Relaxed structures from a DFT study of Co on Zr's site in PbZrO3 (Pbam)

They can include metastable forms and reference structures, such as a clean host or a free molecule. Learned potentials proposed many of the starting structures, and made any amorphous part.

A periodic cell (CoO96Pb32Zr31, charge +7, atomic moments summing to 1.9 μB), relaxed in r2SCAN:
160
Lattice="0 11.8259 -8.2202 0 -11.8259 -8.2202 -11.8314 0 -8.2202" pbc="T T T"
Zr -10.236 -1.406 -22.55
O -8.707 -0.078 -22.38
O -11.413 0.662 -22.177
O -10.589 3.929 -20.907
O -10.554 -1.794 -20.54
Pb -10.14 -4.444 -20.386
Pb -10.933 1.793 -20.33
O -5.876 0.145 -18.992
O -9.188 2.654 -19.037
O -11.571 0.308 -18.895
O -11.613 -5.661 -18.744
O -8.642 -0.197 -18.709
O -11.665 6.086 -18.649
Zr -10.412 -7.346 -18.499
Zr -7.362 -4.452 -18.454
Zr -10.246 -1.439 -18.5
Zr -4.396 -1.423 -18.503
Zr -7.406 1.45 -18.528
O -11.821 3 -18.426
Zr -10.469 4.511 -18.408
O -9.174 -3.179 -18.3
O -6.212 -2.7 -18.324
O -5.85 2.955 -18.159
O -4.759 -1.19 -16.456
O -10.622 -1.038 -16.467
O -7.272 1.208 -16.502
Pb -10.64 1.497 -16.457
Pb -4.664 1.64 -16.471
O -10.078 4.631 -16.476
O -7.781 7.023 -16.488
O -7.704 -4.76 -16.391
Pb -10.185 -4.431 -16.378
Pb -7.137 -1.507 -16.446
O -1.104 1.098 -16.351
Pb -10.116 7.516 -16.37
Pb -7.716 -7.352 -16.31
O -10.072 -6.88 -16.293
Pb -10.591 -10.172 -16.218
Pb -7.497 4.543 -16.164
O -2.776 3.072 -14.837
O -5.738 2.885 -14.692
O -8.941 -8.829 -14.555
O -9.15 -3.209 -14.551
O -6.098 -2.845 -14.581
O -9.045 8.805 -14.635
Co -10.481 -7.253 -14.527
O -3.178 -3.105 -14.537
O -0.253 -2.632 -14.526
O -11.599 2.755 -14.535
O -8.666 3.129 -14.481
O -5.983 5.862 -14.453
Zr -4.525 -7.364 -14.37
Zr -7.31 -4.409 -14.352
Zr -10.333 -1.481 -14.424
Zr -4.401 -1.461 -14.369
Zr -7.452 1.475 -14.415
Zr -1.612 1.459 -14.373
Zr -10.433 4.456 -14.36
Zr -4.458 4.5 -14.362
O -2.895 -0.023 -14.26
Zr -7.393 7.426 -14.349
O -11.437 -5.858 -14.235
O -5.937 -5.91 -14.204
O -8.933 0.034 -14.188
O -11.828 5.951 -14.239
O -8.851 5.864 -14.117
O -8.845 -6.269 -14.013
O -2.921 -5.888 -14.037
O -5.923 0.022 -14.012
O -2.838 5.836 -14.016
Pb -8.284 -7.777 -12.555
Pb -10.558 1.413 -12.516
Pb -4.584 -10.365 -12.417
O -7.11 -9.59 -12.416
Pb -1.753 -7.318 -12.426
Pb -4.11 -4.4 -12.401
Pb -10.129 -4.278 -12.396
Pb -7.732 4.431 -12.387
O -4.256 -7.746 -12.319
O -7.655 -4.143 -12.332
O -1.597 -4.03 -12.3
O -10.547 -1.879 -12.335
O -4.521 -1.822 -12.306
Pb -7.126 -1.386 -12.252
Pb -4.837 1.475 -12.291
O -7.249 1.843 -12.323
O -1.375 1.915 -12.333
O -10.261 4.13 -12.284
O -4.283 4.127 -12.336
Pb -1.721 4.594 -12.298
O -7.495 7.667 -12.32
O -4.573 9.987 -12.348
Pb -7.114 10.302 -12.275
Pb -1.196 -1.663 -12.219
Pb -4.226 7.451 -12.104
O -8.652 -6.411 -10.875
O -2.825 -5.985 -10.681
O -5.882 0.024 -10.627
O -11.743 0.126 -10.625
O -2.845 5.872 -10.612
O -8.78 -0.108 -10.509
O -8.792 5.832 -10.529
O -2.845 -0.117 -10.366
O -5.754 6.11 -10.41
Zr -1.483 -10.366 -10.257
Zr -4.496 -7.36 -10.301
Zr -7.361 -4.488 -10.332
Zr -4.377 -1.492 -10.256
Zr -7.52 1.514 -10.266
Zr -4.521 4.466 -10.28
Zr -1.402 7.432 -10.283
O -5.756 -5.766 -10.233
Zr -1.443 -4.489 -10.244
Zr -10.304 -1.434 -10.232
Zr -1.651 1.509 -10.228
O -3.234 8.683 -10.197
O -9.182 -3.224 -10.094
O -6.141 -2.878 -10.057
O -0.299 -2.672 -10.083
O -0.268 9.135 -10.068
O -5.838 2.911 -10.029
O -3.143 -3.164 -9.906
O -8.911 2.99 -9.946
O -2.92 3.022 -9.93
O -2.869 -8.793 -9.758
O -0.2 -8.555 -9.733
Pb -1.736 -7.546 -8.252
Pb -4.476 -4.446 -8.319
Pb -4.714 1.575 -8.268
O -4 -6.94 -8.22
O -1.486 -5.311 -8.21
Pb -7.147 -1.536 -8.241
Pb -1.301 -1.491 -8.211
O -10.637 -1.104 -8.171
O -4.772 -1.149 -8.216
O -7.171 1.128 -8.23
O -1.147 1.187 -8.235
Pb -1.825 4.442 -8.194
O -4.146 4.865 -8.214
O -1.75 7.189 -8.227
Pb -4.195 7.426 -8.193
Pb -1.251 10.331 -8.207
O -0.064 -8.33 -6.829
O -0.138 -2.911 -6.576
O -3.039 -3.079 -6.529
O -5.784 2.902 -6.549
O -6.077 -2.851 -6.446
O -2.793 3.089 -6.426
Zr -1.541 -4.394 -6.193
Zr -4.382 -1.482 -6.179
Zr -7.384 1.415 -6.223
Zr -1.408 7.44 -6.182
Zr -1.546 1.483 -6.133
O -2.964 0.006 -6.018
O -0.018 -0.04 -5.773
O -5.863 0.094 -5.76
O -1.458 -4.137 -4.165
O -1.41 1.847 -4.061
Pb -1.175 -1.445 -4.04
O -2.929 0.025 -2.161

A periodic cell (CoO48Pb16Zr15, charge +7, atomic moments summing to 1.9 μB), relaxed in r2SCAN with forces of up to 0.18 eV/Å left:
80
Lattice="-5.9157 0 8.2202 5.9157 0 8.2202 0 11.8259 0" pbc="T T T"
O 0.125 3.048 1.521
O -0.174 9.103 1.687
O 0.562 5.455 2.373
O 0.412 0.42 2.484
O 1.709 3.489 3.856
Pb 1.755 7.369 3.954
O -1.256 1.921 4.111
Pb -1.726 4.375 4.108
O -1.592 7.7 4.084
O 1.319 9.926 4.054
Pb -1.251 10.239 4.206
Pb 1.058 1.452 4.359
O 2.777 5.856 5.541
O 2.698 0.328 5.657
O -0.029 11.82 5.656
O -3.022 0.082 5.945
O -0.097 5.83 6.032
O -3.188 6.07 5.973
Zr 1.51 10.307 6.133
Zr 4.399 1.436 6.173
Zr -1.598 1.484 6.196
O 0.382 2.652 6.226
Zr -4.428 4.382 6.21
Zr -1.463 7.361 6.17
O -2.676 3.2 6.305
O 3.335 3.275 6.258
Zr 1.377 4.46 6.271
O 2.847 8.742 6.331
O -0.169 9.026 6.32
O -3.052 8.897 6.531
O -1.147 1.122 8.194
O 4.675 1.149 8.238
O 1.733 4.729 8.198
O 4.202 6.986 8.154
Pb -4.16 7.367 8.163
Pb 1.712 7.367 8.215
Pb 4.657 10.249 8.155
Pb -1.272 10.3 8.179
O 1.252 10.729 8.164
O -4.713 11.159 8.235
Pb 1.239 1.492 8.251
Pb 4.328 4.409 8.332
O -1.756 6.989 8.253
Pb -1.75 4.442 8.385
O -4.14 4.749 8.378
Pb -4.843 1.522 8.501
O -3.222 2.602 9.644
O 0.076 2.915 9.966
O -3.184 8.633 10.023
O 2.817 8.754 9.95
O -0.157 9.034 10.042
O 3.125 3.07 10.125
Co -4.329 4.153 10.225
Zr -1.31 7.42 10.247
Zr 4.354 7.521 10.22
Zr -1.473 1.449 10.252
Zr 4.332 1.487 10.332
Zr 1.423 4.407 10.308
Zr -4.309 10.344 10.309
Zr 1.541 10.415 10.265
O 0.152 6.021 10.415
O 3.077 11.768 10.435
O 3.055 5.913 10.543
O -2.695 11.62 10.511
O 0.07 0.083 10.662
O -2.672 5.14 10.698
Pb -1.251 10.354 12.182
O -1.262 2.236 12.314
Pb 1.727 7.261 12.272
O -1.723 7.629 12.254
O 1.456 10.008 12.306
Pb 1.277 1.454 12.426
O 1.655 4.12 12.375
Pb -1.889 4.365 12.614
O -0.18 11.783 13.872
O -0.377 5.461 13.956
Zr -1.45 7.381 14.313
Zr 1.516 10.354 14.299
O -0.072 8.855 14.654
O 0.452 2.554 14.836

A periodic cell (CoO96Pb32Zr31, charge +7, atomic moments summing to 1.9 μB), relaxed in r2SCAN:
160
Lattice="0 11.8259 -8.2202 0 -11.8259 -8.2202 -11.8314 0 -8.2202" pbc="T T T"
O -11.413 0.461 -22.147
O -10.152 3.499 -20.794
O -10.499 -1.834 -20.59
Pb -10.777 1.466 -20.278
O -9.161 0.376 -19.037
O -6.066 -0.015 -18.939
Zr -10.294 -1.488 -18.53
Zr -7.4 1.497 -18.514
Zr -10.372 -7.407 -18.401
O -11.466 2.667 -18.43
O -8.531 3.308 -18.444
Zr -10.445 4.453 -18.391
O -5.622 2.698 -18.32
O -8.953 -2.947 -18.231
O -6.027 -2.886 -18.19
Pb -10.1 -4.49 -16.472
O -10.588 -1.073 -16.479
O -4.741 -1.085 -16.45
O -7.28 1.238 -16.505
O -7.651 6.927 -16.504
O -7.708 -4.83 -16.389
Pb -7.069 -1.539 -16.446
Pb -10.583 1.486 -16.358
Pb -4.633 1.558 -16.392
O -10.105 4.632 -16.443
Pb -10.138 7.445 -16.391
Pb -7.658 -7.395 -16.314
O -1.136 1.082 -16.337
Pb -7.573 4.384 -16.325
O -10.024 -7.036 -16.233
Pb -10.763 -10.278 -16.136
O -9.151 -9.192 -15.004
O -11.722 -8.743 -14.903
O -9.059 8.787 -14.764
O -3.094 -3.032 -14.685
O -5.774 2.86 -14.657
O -2.85 3.022 -14.693
O -9.151 -3.28 -14.58
O -6.074 -2.856 -14.648
O -11.624 2.782 -14.535
O -8.69 3.119 -14.477
Co -10.245 -7.648 -14.399
Zr -4.5 -7.386 -14.379
Zr -7.264 -4.418 -14.382
Zr -10.296 -1.504 -14.412
Zr -4.356 -1.431 -14.366
Zr -7.449 1.469 -14.391
Zr -4.478 4.46 -14.393
Zr -7.34 7.353 -14.405
Zr -1.602 1.522 -14.298
Zr -10.414 4.429 -14.317
O -11.794 5.963 -14.264
Zr -10.236 10.393 -14.342
O -8.867 -0.038 -14.184
O -2.85 -0.035 -14.239
O -5.866 5.972 -14.222
O -5.882 -5.894 -14.139
O -2.938 -5.871 -14.055
O -5.934 -0.002 -14.053
O -2.826 5.843 -14.072
O -8.912 5.948 -14.069
O -8.623 11.661 -14.104
O -8.593 -6.696 -13.967
O -11.26 -6.347 -14.018
O -11.804 -0.05 -13.979
Pb -10.129 -4.36 -12.487
O -7.254 -9.537 -12.427
Pb -4.147 -4.453 -12.425
O -7.702 -4.152 -12.389
Pb -7.129 -1.361 -12.351
Pb -7.15 10.284 -12.44
O -4.196 -7.79 -12.346
Pb -1.778 -7.432 -12.348
O -1.595 -4.059 -12.334
O -10.464 -1.933 -12.311
O -4.516 -1.819 -12.346
Pb -1.215 -1.625 -12.256
Pb -10.603 1.431 -12.338
O -7.21 1.85 -12.325
O -1.288 1.907 -12.308
O -4.284 4.123 -12.331
Pb -7.693 4.309 -12.273
Pb -10.033 7.281 -12.339
O -7.593 7.683 -12.326
O -4.577 9.992 -12.328
Pb -4.596 -10.343 -12.24
Pb -4.785 1.533 -12.243
O -10.293 4.149 -12.233
Pb -1.751 4.537 -12.238
Pb -4.242 7.321 -12.23
Pb -7.799 -7.426 -12.067
O -9.056 -5.976 -10.91
O -6.286 -6.311 -10.796
O -0.041 0.018 -10.757
O -5.971 -0.072 -10.662
O -3.138 -5.757 -10.586
O -8.891 0.01 -10.568
O -2.98 5.987 -10.645
O -5.917 5.921 -10.455
O -8.999 5.989 -10.461
O -3.044 -11.707 -10.404
O -2.993 0.033 -10.392
O -0.069 5.824 -10.421
Zr -4.471 -7.416 -10.292
O -0.132 -6.08 -10.294
Zr -1.434 -4.482 -10.272
Zr -7.432 -4.429 -10.33
Zr -4.394 -1.484 -10.288
Zr -10.325 -1.439 -10.293
Zr -4.489 4.452 -10.266
Zr -7.349 7.381 -10.262
Zr -1.382 7.426 -10.273
Zr -4.409 10.357 -10.299
Zr -1.51 -10.379 -10.237
Zr -7.473 1.453 -10.25
Zr -1.607 1.475 -10.233
O -5.985 -3.063 -10.093
O -0.158 -2.774 -10.13
O -5.65 2.75 -10.089
O -8.608 3.153 -10.087
O -2.696 3.173 -10.065
O -2.67 -8.67 -10.029
O -9.035 -3.104 -10
O -3.02 -2.985 -9.966
O -3.052 8.831 -10.029
O -11.421 2.607 -9.76
O -0.055 8.968 -9.796
Pb -4.199 -4.381 -8.356
O -4.298 -7.043 -8.268
Pb -1.23 -1.539 -8.266
O -1.694 -4.758 -8.207
Pb -7.168 -1.539 -8.224
O -4.773 -1.175 -8.215
O -10.493 -0.612 -8.181
O -7.117 1.084 -8.217
O -1.132 1.182 -8.222
Pb -4.701 1.547 -8.214
Pb -1.756 4.465 -8.158
O -4.117 4.778 -8.216
O -1.748 7.057 -8.222
Pb -4.146 7.445 -8.231
Pb -1.393 10.252 -8.215
Pb -1.629 -7.387 -8.147
O -0.157 -2.861 -6.456
O -5.82 2.908 -6.531
O -0.17 9.151 -6.481
O -3.154 -3.063 -6.411
O -2.774 3.077 -6.379
O -6.185 -2.747 -6.341
Zr -1.617 -4.285 -6.169
Zr -4.422 -1.408 -6.152
Zr -7.4 1.44 -6.173
Zr -1.401 7.399 -6.179
Zr -1.516 1.488 -6.147
O -2.901 -0.033 -5.961
O -5.866 0.109 -5.74
Pb -1.239 -1.384 -4.178
O -1.459 -4.135 -4.113
O -1.319 1.861 -4.052
O -0.065 -0.089 -2.49

A periodic cell (CoO96Pb32Zr31, charge +7, atomic moments summing to 1.9 μB), relaxed in r2SCAN:
160
Lattice="0 11.8259 -8.2202 0 -11.8259 -8.2202 -11.8314 0 -8.2202" pbc="T T T"
Zr -10.322 -1.488 -22.537
O -9.218 0.395 -22.107
Pb -10.775 1.568 -20.885
O -10.298 3.715 -20.594
O -10.479 -1.887 -20.513
O -11.462 0.436 -19.126
O -11.42 6.25 -18.995
O -5.809 0.045 -18.842
O -8.641 -0.215 -18.58
O -11.709 -5.806 -18.55
Zr -10.252 -1.479 -18.486
Zr -7.44 1.468 -18.491
Zr -10.361 4.392 -18.478
O -6.201 -2.769 -18.296
O -11.689 -8.975 -18.201
O -9.185 -3.214 -18.178
O -5.771 2.854 -18.226
O -8.807 3.001 -18.231
Pb -10.512 -10.224 -16.478
Pb -7.174 -1.477 -16.461
O -10.683 -1.09 -16.466
Pb -10.58 1.515 -16.451
Pb -4.742 1.508 -16.458
O -10.089 4.818 -16.466
Pb -7.629 -7.459 -16.386
O -7.665 -4.89 -16.378
O -4.71 -1.183 -16.439
O -7.112 1.145 -16.419
O -1.183 1.18 -16.42
Pb -7.662 4.363 -16.394
O -7.688 7.072 -16.43
Pb -10.045 -4.553 -16.272
Pb -10.089 7.423 -16.346
O -10.29 -6.961 -16.067
O -11.779 -3.162 -14.846
O -8.952 -3.086 -14.81
O -3.03 -2.997 -14.687
O -5.992 -2.916 -14.583
O -0.136 -2.784 -14.594
O -11.605 2.741 -14.6
O -5.697 2.772 -14.566
O -8.66 3.124 -14.586
O -8.955 8.887 -14.585
O -11.334 -9.042 -14.547
O -8.751 -8.391 -14.468
Zr -1.623 1.438 -14.469
O -2.629 3.227 -14.538
Zr -4.512 -7.355 -14.405
Zr -7.291 -4.36 -14.366
Zr -10.329 -1.567 -14.424
Zr -4.388 -1.485 -14.359
Zr -7.494 1.404 -14.355
Zr -4.542 4.447 -14.426
Zr -10.442 4.456 -14.385
Zr -7.423 -10.37 -14.335
Zr -7.345 7.404 -14.343
Co -10.41 -7.463 -14.207
O -6.114 -6.051 -14.2
O -8.95 -0.04 -14.187
O -3.053 0.114 -14.226
O -5.989 5.841 -14.203
O -3.018 -5.858 -14.045
O -5.963 -0.035 -14.004
O -8.913 5.932 -14.05
O -2.938 5.879 -13.964
O -0.091 0.122 -13.881
O -9.423 -5.817 -13.746
Pb -1.851 4.418 -12.644
Pb -7.652 -7.403 -12.492
Pb -7.686 4.445 -12.473
O -4.314 -7.739 -12.35
Pb -1.826 -7.401 -12.384
O -10.449 -2.339 -12.368
Pb -10.654 1.427 -12.433
Pb -4.79 1.46 -12.405
Pb -4.72 -10.299 -12.298
O -7.198 -9.93 -12.298
O -7.675 -4.103 -12.33
O -1.605 -4.075 -12.327
O -4.486 -1.783 -12.304
O -7.289 1.821 -12.306
O -1.309 2.273 -12.332
O -4.18 4.025 -12.344
O -10.248 4.125 -12.304
Pb -4.193 7.489 -12.261
O -7.558 7.683 -12.269
O -4.586 9.957 -12.323
Pb -4.107 -4.448 -12.211
Pb -1.242 -1.607 -12.237
Pb -7.106 -1.423 -12.178
Pb -10.04 7.383 -12.191
Pb -7.097 10.297 -12.148
Pb -9.911 -4.465 -12.018
O -11.738 -0.055 -10.752
O -2.458 5.494 -10.797
O -8.776 -6.011 -10.731
O -2.881 -5.944 -10.663
O -8.799 -0.139 -10.513
O -5.861 0.052 -10.541
O -8.775 5.782 -10.503
O -5.795 -5.839 -10.416
O -2.686 -0.144 -10.426
O -5.67 6.052 -10.439
Zr -1.507 -10.333 -10.288
Zr -4.46 -7.409 -10.261
Zr -4.309 -1.423 -10.274
Zr -7.492 1.469 -10.253
Zr -10.389 4.423 -10.317
Zr -4.46 4.368 -10.288
Zr -1.365 7.378 -10.334
Zr -7.269 -4.488 -10.217
Zr -1.398 -4.453 -10.25
Zr -10.322 -1.486 -10.215
Zr -1.5 1.556 -10.244
Zr -7.289 7.288 -10.219
O -3.222 8.544 -10.16
Zr -4.368 10.357 -10.244
O -2.814 -8.811 -10.11
O -9.19 -3.283 -10.118
O -6.135 -2.792 -10.09
O -0.322 -2.621 -10.131
O -3.186 -3.157 -10.029
O -5.842 2.919 -10.002
O -0.252 9.048 -9.985
O -8.863 2.984 -9.855
O -0.018 3.093 -9.864
O -2.963 2.855 -9.84
O -1.729 7.035 -8.285
Pb -1.611 -7.376 -8.229
O -4.12 -7.086 -8.21
O -1.753 -4.865 -8.206
Pb -4.183 -4.384 -8.233
Pb -7.056 -1.539 -8.206
Pb -1.273 -1.508 -8.202
O -4.686 -1.182 -8.211
O -10.565 -1.135 -8.194
O -1.113 1.049 -8.247
O -7.305 1.178 -8.164
Pb -4.707 1.555 -8.236
Pb -1.722 4.389 -8.218
O -4.142 4.836 -8.249
Pb -4.166 7.433 -8.186
Pb -1.252 10.254 -8.187
O -3.035 -3.076 -6.392
O -5.998 -2.918 -6.428
O -5.835 2.869 -6.424
O -2.821 3.036 -6.419
Zr -1.545 1.448 -6.174
Zr -1.439 7.381 -6.174
Zr -1.47 -4.415 -6.141
Zr -4.394 -1.471 -6.146
O -2.991 0.006 -5.998
O -0.065 5.867 -6.043
O -6.043 -0.034 -5.857
O -0.236 -6.507 -5.684
O -0.028 -0.184 -5.73
O -1.584 -4.056 -4.134
O -1.318 1.772 -4.131
Pb -1.324 -1.387 -4.005
O -2.815 -0.142 -2.203

A periodic cell (CoO96Pb32Zr31, charge +6, atomic moments summing to 0.9 μB), relaxed in r2SCAN with forces of up to 0.11 eV/Å left:
160
Lattice="0 11.8259 -8.2202 0 -11.8259 -8.2202 -11.8314 0 -8.2202" pbc="T T T"
Zr -10.23 -1.392 -22.557
O -8.7 -0.075 -22.353
O -11.411 0.662 -22.175
O -10.591 3.918 -20.925
O -10.563 -1.788 -20.548
Pb -10.124 -4.425 -20.369
Pb -10.922 1.788 -20.327
O -5.883 0.133 -19.001
O -9.179 2.661 -19.035
O -11.573 0.299 -18.898
O -11.623 -5.679 -18.736
O -8.649 -0.186 -18.723
O -11.689 6.047 -18.661
Zr -10.412 -7.35 -18.495
Zr -10.24 -1.442 -18.504
Zr -7.404 1.451 -18.534
O -9.153 -3.17 -18.352
O -11.811 2.985 -18.433
Zr -10.46 4.497 -18.401
O -6.197 -2.703 -18.32
O -5.831 2.936 -18.158
O -4.759 -1.186 -16.456
O -10.606 -1.066 -16.465
O -7.264 1.199 -16.505
Pb -4.667 1.631 -16.465
O -10.077 4.621 -16.475
O -7.776 7.013 -16.484
O -7.704 -4.744 -16.395
Pb -10.177 -4.449 -16.393
Pb -7.126 -1.509 -16.442
Pb -10.638 1.484 -16.432
Pb -10.098 7.535 -16.369
O -10.64 10.705 -16.389
Pb -7.721 -7.359 -16.329
O -10.079 -6.925 -16.295
O -1.119 1.087 -16.349
Pb -10.624 -10.104 -16.229
Pb -7.499 4.549 -16.148
O -2.828 3.045 -14.805
O -5.76 2.883 -14.702
O -3.175 -3.107 -14.554
O -6.094 -2.852 -14.583
O -9.036 8.81 -14.635
O -8.895 -8.799 -14.549
Co -10.493 -7.247 -14.526
O -9.148 -3.217 -14.526
O -0.256 -2.633 -14.524
O -11.609 2.765 -14.546
O -8.682 3.11 -14.487
O -5.981 5.858 -14.454
Zr -4.526 -7.373 -14.367
Zr -10.317 -1.493 -14.41
Zr -4.394 -1.464 -14.369
Zr -7.452 1.476 -14.413
Zr -1.615 1.465 -14.371
Zr -10.434 4.454 -14.356
Zr -7.384 7.42 -14.353
Zr -7.314 -4.416 -14.347
O -2.88 -0.04 -14.256
Zr -4.465 4.482 -14.349
O -5.965 -5.946 -14.193
O -11.549 -5.843 -14.249
O -8.922 0.026 -14.187
O -8.84 5.851 -14.13
O -8.903 -6.203 -13.978
O -2.931 -5.886 -14.031
O -11.83 -0.02 -14.009
O -5.915 0.02 -14.022
O -2.881 5.856 -13.993
Pb -8.282 -7.757 -12.577
Pb -10.147 -4.36 -12.457
Pb -10.557 1.394 -12.498
O -7.103 -9.586 -12.414
Pb -1.76 -7.327 -12.424
Pb -4.116 -4.419 -12.391
Pb -7.737 4.429 -12.369
O -4.548 9.989 -12.351
O -4.25 -7.757 -12.314
O -7.622 -4.138 -12.325
O -1.6 -4.026 -12.306
O -10.544 -1.847 -12.327
O -4.523 -1.82 -12.309
Pb -7.119 -1.403 -12.253
Pb -4.83 1.465 -12.283
O -7.236 1.838 -12.323
O -1.373 1.908 -12.33
O -10.254 4.13 -12.286
O -4.307 4.111 -12.327
Pb -1.691 4.581 -12.308
O -7.49 7.648 -12.327
Pb -7.106 10.313 -12.28
Pb -1.19 -1.664 -12.226
Pb -4.172 7.42 -12.135
O -8.666 -6.395 -10.883
O -2.853 -5.962 -10.709
O -5.878 0.018 -10.625
O -11.743 0.126 -10.612
O -2.855 5.874 -10.625
O -8.776 -0.103 -10.512
O -8.794 5.844 -10.529
O -2.853 -0.107 -10.374
O -5.765 6.084 -10.404
Zr -4.496 -7.356 -10.292
Zr -7.354 -4.481 -10.33
Zr -1.445 -4.491 -10.251
Zr -4.37 -1.5 -10.256
Zr -7.509 1.505 -10.266
Zr -4.515 4.46 -10.274
Zr -1.394 7.42 -10.274
Zr -4.383 10.388 -10.288
O -5.771 -5.782 -10.243
Zr -10.288 -1.445 -10.236
Zr -1.645 1.503 -10.226
Zr -7.346 7.378 -10.237
O -3.211 8.689 -10.179
O -6.133 -2.87 -10.062
O -0.289 -2.687 -10.088
O -0.25 9.118 -10.071
O -9.137 -3.188 -10.042
O -5.822 2.895 -10.025
O -8.874 3.008 -9.958
O -3.129 -3.155 -9.91
O -2.906 3.025 -9.93
O -2.825 -8.762 -9.752
O -0.146 -8.612 -9.738
Pb -4.412 -4.455 -8.273
Pb -4.702 1.555 -8.27
Pb -1.732 -7.561 -8.222
O -4.001 -6.951 -8.211
O -1.544 -5.295 -8.233
Pb -7.135 -1.548 -8.243
Pb -1.286 -1.509 -8.195
O -4.758 -1.157 -8.218
O -7.164 1.124 -8.229
O -1.145 1.187 -8.235
Pb -1.812 4.431 -8.182
O -4.138 4.86 -8.205
O -1.748 7.171 -8.224
Pb -4.186 7.425 -8.199
Pb -1.238 10.337 -8.211
O -0.128 -8.347 -6.829
O -3.026 -3.105 -6.536
O -6.058 -2.867 -6.451
O -0.161 -2.875 -6.518
O -5.756 2.875 -6.546
O -2.783 3.092 -6.421
Zr -1.473 -4.458 -6.195
Zr -4.355 -1.512 -6.183
Zr -7.373 1.412 -6.223
Zr -1.407 7.44 -6.179
Zr -1.54 1.475 -6.127
O -2.953 -0.007 -6.037
O -0.008 5.942 -6.025
O -5.862 0.075 -5.758
O -1.466 -4.144 -4.157
Pb -4.587 1.442 -4.196
Pb -1.144 -1.503 -4.066
O -1.412 1.845 -4.063
O -2.947 0.038 -2.151
Zr -1.476 1.448 -2.04
